Computed values

formula & symmetry & system & experimental value & theory & remark & formation energy from the elements [eV/atom] \\
\hline
trigonal CdSnN2 & P3m1 & - & - & SevenNet-l3i5 (machine-learned potential) & - & 0.34 \\
tetragonal Mn2FePd & P4/mmm & - & - & TPSS & doubtful: it includes the strain energy of another functional's geometry & 0.01 \\
CaCdGe & P-62m & - & - & AM05 & doubtful: it includes the strain energy of another functional's geometry & -0.55 \\
half-Heusler MnPtSn & F-43m & - & - & GGA-PBE & - & -0.33 \\
hexagonal Ag4InBi & P-6m2 & - & - & SCAN & doubtful: it includes the strain energy of another functional's geometry & 0.13 \\
orthorhombic MgSnAs2 & Ima2 & - & - & GGA-PBEsol & - & -0.12 \\
HfMo2 & Fd-3m & - & formation enthalpy = -19.2 kJ/mol, or -0.06633 eV/atom (powder, high-temperature direct synthesis calorimetry) & r²SCAN & - & -0.17 \\
BaCdAsF & P4/nmm & - & - & SCAN & doubtful: it includes the strain energy of another functional's geometry & -2.05 \\
rock salt ScSb & - & - & formation enthalpy = -224 kJ/mol (298 K, direct synthesis calorimetry) & GGA-PBEsol & - & -0.99 \\
tetragonal Sr2HfSnO6 & P4/mmm & - & - & GGA-PBEsol & - & -2.84 \\
monoclinic ZnNSe3 & C2/m & - & - & DFT-LDA & - & 0.19 \\
CaSrTi2O6 & Amm2 & - & - & GGA-PBEsol & - & -3.22 \\
orthorhombic VSnS4 & Cmmm & - & - & PET-OMat-S (machine-learned potential) & - & -0.42 \\
hexagonal HgInO2 & P63/mmc & - & - & r²SCAN & doubtful: it includes the strain energy of another functional's geometry & -1.13 \\
tetragonal La2RuAlO6 & P4/mmm & - & - & r²SCAN & doubtful: it includes the strain energy of another functional's geometry & -2.91 \\
defect chalcopyrite ZnGa2Se4 & - & - & - & r²SCAN & - & -0.77 \\
monoclinic ordered Sn0.75Ge0.25Se & Cm & - & - & GGA-PBEsol & doubtful: it includes the strain energy of another functional's geometry & -0.37 \\
hexagonal CuMoN2 & P63/mmc & - & - & PET-OMat-S (machine-learned potential) & - & 0.05 \\
orthorhombic YSc2InN4 & Cccm & - & - & GGA-PBEsol & - & -1.43 \\
monoclinic Ir4CdAlB4 & C2/m & - & - & r²SCAN & doubtful: it includes the strain energy of another functional's geometry & -0.31 \\
trigonal WSiC2 & P3m1 & - & - & GGA-PBEsol & - & 0.20 \\
4H-SiC & - & started as P63mc & formation enthalpy = -66.6 kJ/mol (4H) & DFT-LDA & doubtful: it includes the strain energy of another functional's geometry & -0.29 \\
monoclinic IrCo2PdSi4 & Pm & - & - & GGA-PBE & doubtful: it includes the strain energy of another functional's geometry & -0.50 \\
PbGeO4 & Cmmm & - & - & SevenNet-0 (machine-learned potential) & - & -1.16 \\
monoclinic CoCu2Ni & Cm & - & - & GGA-PBEsol & - & 0.10 \\
orthorhombic TiAl3 & Pmm2 & - & TiAl3 (DO22, I4/mmm): formation enthalpy = -146.4 kJ/mol (298 K) & GGA-PBE & doubtful: it includes the strain energy of another functional's geometry & -0.24 \\
PtPdSi2 & P21/m & - & - & LAK & doubtful: it includes the strain energy of another functional's geometry & -0.46 \\
hexagonal CeIrAs & P63/mmc & - & - & GGA-PBE & doubtful: it includes the strain energy of another functional's geometry & -0.98 \\
Re2SSe2Te & P-3m1 & - & - & PBE+D3(BJ) & - & -0.08 \\
cubic Ni3O4 & Fd-3m & - & - & GGA-PBEsol & - & -0.89 \\
BiSb & R3m & - & - & GGA-PBEsol & - & -0.01 \\
rhombohedral SnHgSTe & R3m & - & - & GGA-PBE & - & -0.10 \\